When a sheet of orthorhombic Sb₂Se₃ (space group Pnma) (1 ML) is calculated with HSE06@PBE, the valence band maximum below the vacuum level is 5.45 eV. In the lab, Sb2Se3 (orthorhombic, Pbnm setting, Pnma) shows an ionisation energy of 5.13 eV ((100) face, XPS valence band edge and secondary electron cut-off).
We ran DFT-PBE on a (001) film of CsCl (thickness ≈ 11 Å) and found that its valence band maximum below the vacuum level is 5.77 eV.
We ran DFT-PBE on the (110) face of thortveitite-type In₂Ge₂O₇ (15.9 Å thick) and found that its valence band maximum below the vacuum level is 7.37 eV.
We ran DFT-PBEsol on the (100) face of tetragonal TiBrCl (space group P4/nmm) (4.6 Å thick) and found that its valence band maximum below the vacuum level is 3.47 eV.